Simulation summary

CuPaBO$_5$ in C2/c, #15; DFT-r2SCAN; atomic volume: 11 Å^3/atom
V3W in Fm-3m; DFT-r2SCAN; atomic volume: 14 Å^3/atom
Na2CuFeF7 in Cc; r²SCAN+U; atomic volume: 13 Å^3/atom; vs lab value: Na2CuFeF7 (C2/c): volume = 12.72 Å³/atom (293 K, diffraction)
Ba2Au4GeSi3 in P-4m2; DFT-r2SCAN; atomic volume: 22 Å^3/atom